Within DFT-PBEsol, V2AsSe in P21/m, #11 is found to have a V/N of 15 Å³/atom.

Within DFT (r2SCAN), Ag5Cl in P-3m1 is found to have a G of 20 GPa and a modulus of elasticity in tension of 55 GPa.

BiGeTe2I in R3m, #160 was studied in r2SCAN+D4, where its calculated lowest direct bandgap equals 1.39 eV.

TaTi2C2As2 in P-3m1, #164 was studied in DFT (r2SCAN), where its formation energy equals -0.7 eV atom⁻¹.

Pt8V in I4/mmm, #139 was studied in DFT-PBEsol, where its formation energy equals -0.3 eV atom⁻¹.

Within DFT (r2SCAN), V2K2O5 in Pbam, #55 is found to have a G of 21 GPa and a modulus of elasticity in tension of 54 GPa.

Within hybrid DFT (HSE06), Cu2ZnSiTe4 in Pc is found to have a net spin moment of 0.0 μB/atom.

BeTe (beryllium telluride) in P63mc, #186 was studied in HSE06 with spin-orbit coupling, where its Eg,dir − Eg (HSE06+SOC) equals 0.84 eV and its Eg(HSE06) − Eg(HSE06+SOC) equals 0.32 eV.

Na6Ca(SO4)4 in P-1 was studied in r2SCAN+rVV10, where its formation energy equals -2.1 eV atom⁻¹.

Within DFT (r2SCAN), Al2Hf2O7 in Fd-3m is found to have a formation energy of -3.4 eV atom⁻¹.

N on O's site in Li3NdOTeSe in P4/nmm was studied in r2SCAN+rVV10, against HSE06's band edges (remark: 4f levels left out), where its dopant acceptor ionization energy EA − EV equals 0.24 eV and its min(ET − EV, EC − ET) for the deepest defect level equals 0.24 eV.

the (0001) Ag16Ba2Li surface in R3m, #160 was studied in DFT (r2SCAN), where its surface formation energy equals 0.8 J m-2.

Within r2SCAN+U+rVV10, Cu2Lu2O5 in Pna21, #33 is found to have a G of 59 GPa and a modulus of elasticity in tension of 156 GPa.

marcasite-type FeP2 in Pnnm was studied in hybrid DFT (HSE06), where its calculated band-gap energy equals 1.6 eV. In the lab, it shows a band gap of 0.37 eV.

Within DFT (r2SCAN), the (231) Cu5NiCa6As6 surface in Amm2, #38 (remark: on the NiCu3As2 side of (231), next to Ni) is found to have a r2SCAN activation energy for dissociation of adsorbed CH4 of 0.59 eV, a r2SCAN CH4(g) dissociative chemisorption barrier of 0.41 eV and a transition-state energy ETS for dissociative adsorption of CH4 (r²SCAN) of 0.41 eV.

CaMnO3 (calcium manganate) in R-3c, #167 was studied in r2SCAN+U, where its maximum local moment m_max equals 2.52 μ_B, its saturation magnetisation μ_0M_s equals 0.00 T and its FM stabilisation energy against the most favourable competing order equals -33 meV per magnetic atom. As measured, CaMnO3 (orthorhombic perovskite, Pnma) has an ordered moment of 2.75 μB (for Mn).

Within r2SCAN+rVV10, Zr2N2Po in P21/m, #11 is found to have a B0 of 106 GPa.

the (001) BiGa4AgRh2Ni3 surface in P4/nmm, #129 (spin-unpolarized) was studied in DFT (r2SCAN), where its surface formation energy equals 0.4 J m-2.

RuHf7O16 in P1, #1 was studied in DFT (r2SCAN), where its V/N equals 11 Å³/atom.

Zr3ScC3O in Amm2, #38 was studied in DFT (r2SCAN), where its density ρ equals 6.06 g/cm^3, its formation energy ΔEcp relative to the most competing phases equals 44 meV atom⁻¹, its cohesion energy equals 7.39 eV atom⁻¹ and its density of states at the Fermi level equals 0.21 per eV per atom.

Within r2SCAN+U, WO3 (tungstic oxide) in P21/c, #14 is found to have a V/N of 17 Å³/atom. In the lab, WO3 (P4/nmm) shows a volume of 13.83 Å³/atom (diffraction).

W2Sc2MgBa5O15 in R-3m, #166 was studied in hybrid DFT (HSE06), where its V/N equals 14 Å³/atom.

the (0001) CsGaS2O8 surface in P-3, #147 was studied in r2SCAN+rVV10, where its VBM depth below vacuum (semi-local functional) equals 5.50 eV and its electron affinity (semilocal DFT) equals -0.34 eV.

Within a fit to the RPA's screening (on r2SCAN's bands), Ag3Sn5P6 in I-43m is found to have an inverse screening length of 1.23 Å⁻¹.